First-principles data

Formula, Space group, System, Method, Remark, Highest zone-center phonon frequency [cm-1], experimental value
scheelite-type BaO₄W, -, +2% biaxial strain parallel to (001), DFT-r2SCAN, without LO-TO splitting, 931, "unstrained BaO4W (scheelite, I41/a): highest zone-centre phonon 926 cm⁻¹ (single crystal, 300 K, Raman scattering)"
Bi₂OTe₂, "Cmc2₁, #36", -, PET-OMat-S (machine-learned potential), without LO-TO splitting, 459, -